Calculated properties

* tetragonal MgO6Sn5 in P4mm, No. 99, (001) in-plane biaxial strain of +2.25%: HSE06@PBE calculated band gap 1.29 eV
* dolomite-type B2O6SnSr, +3% biaxial strain parallel to (0001), zero out-of-plane strain: HSE06@PBE calculated band gap 4.90 eV
* hexagonal MoSSe in P-6m2, No. 187, (0001) in-plane biaxial strain of -2.25%: r²SCAN calculated band gap 0.93 eV; vs experiment: MoSSe (P3m1): optical gap = 1.78 eV (film, 1 layer, 0 K, photoluminescence of the neutral exciton)
* Cu4In3GaO8 in P2/m, at 12 GPa: r2SCAN0 calculated band gap 3.07 eV
* MgSn2O3 in Cmc21: HSE06@PBE calculated band gap 2.75 eV
* orthorhombic Al3As2P in Cmc21, No. 36, uniaxial strain ∥ [010]: -1.5%: RPBE calculated band gap 1.68 eV
* trigonal Al6As3NP2 in P3m1, No. 156: GGA-PBEsol calculated band gap 0.17 eV
* orthorhombic bismuth vanadate: HSE06 calculated band gap 3.80 eV
* tetragonal ordered InSb0.5As0.5 in P-4m2, No. 115, uniaxial strain ∥ [001]: +1.5%: HSE06 calculated band gap 0.00 eV; vs experiment: InSb0.5As0.5 (alloy, zinc blende, F-43m): band gap = 0.11 eV (film, 5 K, magneto-infrared transmission)
* orthorhombic iron(III) niobate (FeNbO4) in Cmmm, No. 65, ↑↓↑↓ spin stacking of (001) planes: LDA (remark: doubtful: the gap is so narrow that the bands may be crossed or inverted) calculated band gap 0.12 eV; vs experiment: FeNbO4 (alloy, Pbcn): band gap = 2.08 eV (photoelectrochemical spectral response)
* monoclinic Au2CoCuPd2 in Pm, No. 6, (001) in-plane biaxial strain of +2%: GGA-PBEsol calculated band gap 0.00 eV
* tetragonal B12PbSn in P4/mmm, No. 123, at 6 gigapascals: HSE06@PBE calculated band gap 1.41 eV
* rhombohedral barium titanate, uniaxial strain ∥ [0001]: -2%: GW (G0W0 from LDA) calculated band gap 4.14 eV; vs experiment: unstrained BaTiO3 (tetragonal, P4mm): band gap = 3.3 eV
* monoclinic CN2Nb2Ta in C2/m, No. 12, at 8 gigapascals: SCAN calculated band gap 0.00 eV
* orthorhombic ordered Ti0.5Hf0.5O2 in Cmmm, No. 65, (001) in-plane biaxial strain of +1.6%: HSE06 calculated band gap 3.66 eV; vs experiment: Ti0.5Hf0.5O2 (orthorhombic, Pbcn): optical gap = 3.42 eV (film, as deposited, indirect allowed transition, XPS Hf:Ti 0.48:0.52, optical absorption)
* Pb2TiSnO6 in P4/mmm: GGA-PBEsol calculated band gap 1.80 eV